Computed values

Calculations on AuTi2Zr2 (Cmmm) with optB88-vdW (remark: doubtful: it includes the strain energy of another functional's geometry) yield a formation energy of -0.2 eV/atom.
Calculations on C3H3BrN2S3 (P2_1/m) with r²SCAN+D3(BJ) yield a formation energy of 0.1 eV/atom.
Calculations on Au4Hg3 (Immm) with vdW-DF3-opt1 (remark: doubtful: it includes the strain energy of another functional's geometry) yield a formation energy of 0.1 eV/atom.
Calculations on Na2SiS3 (Cmc2_1) with r²SCAN yield a formation energy of -1.2 eV/atom.
Calculations on Sn6AgPd2 (C2/m) with r²SCAN yield a formation energy of -0.1 eV/atom.
Calculations on TaPd6Bi (P4/mmm) with WC (remark: doubtful: it includes the strain energy of another functional's geometry) yield a formation energy of -0.4 eV/atom.
Calculations on Hg3PbSSe3 (P3m1) with PET-OMAD-S (machine-learned potential) yield a formation energy of -0.2 eV/atom.
With r²SCAN, we obtain for FeCoAs (F-43m) (remark: doubtful) a formation energy of 0.1 eV/atom.
With GGA-PBEsol, we obtain for Sn2Ta6As (P-62m) a formation energy of -0.1 eV/atom.
With LDA, we obtain for VPt3 (P63/mmc) (remark: doubtful: it includes the strain energy of another functional's geometry) a formation energy of -0.4 eV/atom. When VPt3 (I4/mmm) is measured, the formation enthalpy is -110 kJ/mol (direct synthesis calorimetry at 1473 K).
Calculations on SnZrNi2O6 (R3) (spins ferromagnetic) with SCAN (remark: doubtful: it includes the strain energy of another functional's geometry) yield a formation energy of -2.2 eV/atom.
With r²SCAN-L, we obtain for Cu3AsTe4 (Pm) (remark: doubtful: it includes the strain energy of another functional's geometry) a formation energy of 0.0 eV/atom.
Calculations on Pt3Ir4Fe2 (C2/m) with PET-OMat-S (machine-learned potential) (remark: not the ground state) yield a formation energy of 0.0 eV/atom.
With RPA@r²SCAN, we obtain for GeSe (Pmma) a formation energy of -0.2 eV/atom. Measurements on GeSe (Pnma) find a formation enthalpy of -50.3 kJ/mol (298.15 K).
With HSE, we obtain for NiLa (Cmcm) a formation energy of -0.3 eV/atom. Experiment gives it a formation enthalpy of -49.6 kJ/mol (CrB type).
With GAM, we obtain for Zn4HgSSe4 (I-4m2) a formation energy of -0.5 eV/atom.